When AlRu2Ti in P4/mmm is calculated with SevenNet-0 (machine-learned potential) (remark: without LO-TO splitting), the highest-frequency Γ mode without LO–TO splitting is 334 1/cm.
When LaO8Si2Ta in I-4 is calculated with MACE-MPA-0 (machine-learned potential) (remark: without LO-TO splitting), the highest-frequency Γ mode without LO–TO splitting is 820 1/cm.
We ran DFT-PBEsol on O4SiSn in Cmmm ((010) in-plane biaxial strain of -1.2%) and found that its volume is 10 Å3/atom.
When MoNb3Ru4 in Pmmm (at a pressure of 20 GPa) is calculated with DFT (r2SCAN), the longest center-to-vertex distance in the Mo coordination polyhedron is 2.923 Å and the relative volume variation is -6.842 %.
We ran PET-MAD-S 1.6 (machine-learned potential) on AlI8Mg2Tl in Cmmm and found that its volume is 38 Å3/atom.
We ran rVV10 on BiTe in P-3m1 and found that its bulk modulus B is 35 GPa.
When Mg2HgSeTe2 in I-4m2 is calculated with DFT-PBEsol, the frequency of the lowest Γ-point optical mode (negative values denote imaginary frequencies) is 28.51 1/cm.
When NdCrGe3 in P63/mmc is calculated with DFT-PBE, the formation enthalpy is -0.4 eV per atom.
When a sheet of chromium tribromide (ε_biax = +0.5% in plane) is calculated with hybrid DFT (HSE06), the maximum atom-resolved spin moment is 2.989 μ_B.
We ran MACE-MPA-0 (machine-learned potential) on SiZnZr in P-62m and found that its frequency of the lowest Γ-point optical mode (negative values denote imaginary frequencies) is 101.5 1/cm.
When CaO8Ta2Zr in C2 is calculated with MACE-MPA-0 (machine-learned potential) (remark: without LO-TO splitting), the highest-frequency Γ mode without LO–TO splitting is 791 1/cm.
When Ge2Li3 in P4/mbm is calculated with DFT-PBE, the frequency of the lowest Γ-point optical mode (negative values denote imaginary frequencies) is 76.23 1/cm.
We ran revTPSS on Li2MnO8V3 in R3m (-1% [0001] uniaxial strain) and found that its magnetic moment per atom is 0.6 Bohr magnetons per atom.
We ran SevenNet-l3i5 (machine-learned potential) on Sn3Ge3As8 in R3 and found that its bulk modulus B is 26 GPa.
We ran PET-MAD-S 1.6 (machine-learned potential) on cesium dihydrogen phosphate in P21/m and found that its volume is 15 Å3/atom. As measured, it has a volume of 14.67 Å³/atom (diffraction).
We ran RPBE on BeCd2S2Se in P3m1 and found that its volume is 24 Å3/atom.